DFT results

| Formula | Symmetry | Case | Method | Atomic volume [Å^3/atom] | experiment |
|---|---|---|---|---|---|
| rock salt MgS | Fm3̄m | - | LAK | 17.6 | volume 17.61 Å³/atom (diffraction) |
| zinc blende CdS | - | -2.25% biaxial strain in the (111) plane | PET-MAD-S 1.6 (machine-learned potential) | 24.8 | unstrained CdS (F-43m): volume 24.81 Å³/atom (diffraction) |
| zinc blende BrCu | - | at 0.5 GPa | PBE | 23.2 | BrCu (F-43m) at ambient pressure: volume 23.03 Å³/atom (diffraction) |
| ordered Ga₀.₅Al₀.₅P | P3m1 | - | PBEsol+D3(BJ) | 20.1 | - |
| Co₂IrTa | P4/mmm | - | r2SCAN | 12.8 | - |
| CsCl-type PdMg | Pm-3m | - | SCAN | 15.4 | volume 15.78 Å³/atom (diffraction) |
| AlLiSi | F4̄3m | +2% biaxial strain in the (110) plane | r2SCAN | 17.9 | unstrained AlLiSi (F-43m): volume 17.38 Å³/atom (diffraction) |
| B2 HfRu | Pm-3m | - | SevenNet-0 (machine-learned potential) | 17.1 | volume 16.77 Å³/atom (diffraction) |
| TiCuAl2 | R3m | - | PBEsol | 14.9 | - |
| scheelite-type O₄PbW | I4₁/a | - | LDA | 14.1 | volume 14.89 Å³/atom (diffraction) |
| cubic perovskite CaCsF₃ | Pm3̄m | - | PET-OMAD-S (machine-learned potential) | 18.1 | - |
| fcc Ag | - | - | PBEsol | 16.6 | volume 16.87 Å³/atom (diffraction) |